- CrOCl in I4/m: r2SCAN+rVV10 V/N 15.0 A^3/atom
- MgRhGe in P4/nmm: r2SCAN meta-GGA net magnetization 0.00 μB/atom
- HgSi2O4Cl2 in R-3m: HSE06 hybrid DFT calculated electronic band gap 4.63 eV
- Li5Cu2C12 in P-3m1: GGA-PBE V/N 10.8 A^3/atom
- LiZr2(PO4)3 in R-3c: r2SCAN meta-GGA formation energy from the elements -2.93 eV atom⁻¹
- KLaTc2O6 in Cmcm: r2SCAN meta-GGA formation energy from the elements -2.32 eV atom⁻¹
- Be3B2O6 in R3: r2SCAN meta-GGA formation energy from the elements -2.75 eV atom⁻¹; vs observed: Be3B2O6 (phase not stated): formation enthalpy = -3134 kJ/mol (298 K)
- Ba2LuAuO4 in P4/mmm: r2SCANh calculated direct band gap 2.85 eV, crystal density 7.68 g/cm³, formation energy with respect to competing phases -4 meV/atom
- Tl3GaF6 in C2/m: r2SCAN+rVV10 bulk modulus 39 GPa
- FeNiP in P-62m, double counting: fixed, kelvin: 600: PBEsol+DMFT at 600 K with a fixed double counting, paramagnetic PM-state E_gap (DMFT) 0.0 eV, DMFT mass renormalization 2.9, γ per formula unit (DMFT) 36.1 mJ/(mol K²), largest long-lived local moment along one axis in paramagnetic DMFT 1.2 Bohr magnetons, largest equal-time local moment along one axis in DMFT 2.07 Bohr magnetons
- Li5CrCl8 in Cmmm: r2SCAN meta-GGA V/N 19.0 A^3/atom
- Pb2MoO5 in C2/m: r2SCAN meta-GGA formation energy from the elements -1.80 eV atom⁻¹; vs observed: formation enthalpy = -1274 kJ/mol (298.15 K, solution calorimetry)
- MnNiSn in F-43m: r2SCAN meta-GGA net magnetization 1.24 μB/atom
- PbNb(BF4)F6 in P1: r2SCAN+rVV10 crystal density 4.48 g/cm³, formation energy with respect to competing phases 32 meV/atom, energy of cohesion 5.05 eV atom⁻¹
- CdGeAsP in I2_12_12_1: r2SCAN meta-GGA crystal density 5.07 g/cm³, formation energy with respect to competing phases 6 meV/atom, energy of cohesion 2.96 eV atom⁻¹
- TaOsZnAl in F-43m: r2SCANh V/N 14.8 A^3/atom
- LiGaSi2O6 in C2, temperature: 1200: PET-MAD corrected by r2SCAN average coefficient of linear thermal expansion between 300 K and 1200 K from MD simulations using a DFT-corrected machine-learning potential -0.3 ppm/K, α_max − α_min among the a, b and c axes (300 K to 1200 K, MD, DFT-corrected potential) 8.2 ppm/K, absolute value of the average linear CTE (300–1200 K) 0.3 ppm/K
- Na3TlBr4 in R-3m: r2SCAN+rVV10 Tl s-orbital contribution to the top of the valence band 19 %
- Ba3Ti2Os2O12 in Pn-3m: r2SCAN meta-GGA V/N 13.0 A^3/atom
- AsTeI in P3m1: r2SCAN+rVV10 calculated electronic band gap 1.17 eV
- Mg2AlSi2N5 in Cc: HSE06 hybrid DFT calculated electronic band gap 4.98 eV
- KNiBr3 in I4/mcm: r2SCAN+rVV10 formation energy from the elements -1.15 eV atom⁻¹
- CsNbOBr4 in C2: r2SCAN+rVV10 net magnetization 0.00 μB/atom
- VNiOs2 in Cmcm: r2SCAN meta-GGA formation energy from the elements -0.20 eV atom⁻¹
- In2O2(CN2) in P2/m: r2SCAN meta-GGA net magnetization 0.00 μB/atom
- Ti2Co3Sn in P-3m1: r2SCAN meta-GGA formation energy from the elements -0.39 eV atom⁻¹
- BaCuSn2 in Cmcm: GGA-PBE V/N 28.0 A^3/atom
- Na3LaBi2 in P-3m1: r2SCAN meta-GGA crystal density 5.81 g/cm³, formation energy with respect to competing phases 37 meV/atom, energy of cohesion 2.70 eV atom⁻¹
- TiPd2Al3 in P4/mmm: r2SCAN meta-GGA net magnetization 0.00 μB/atom
- BaAg4Te3 in Cmcm: r2SCAN+rVV10 net magnetization 0.00 μB/atom
- Sr2La2NiAlO8 in Cmmm: r2SCAN+U V/N 12.9 A^3/atom
- Si2ON2 in I4/m, NM calculation: r2SCAN meta-GGA crystal density 2.57 g/cm³, energy of cohesion 6.13 eV atom⁻¹; vs observed: Si2ON2 (sinoite, Cmc21): density = 2.84 g/cm³ (calculated density)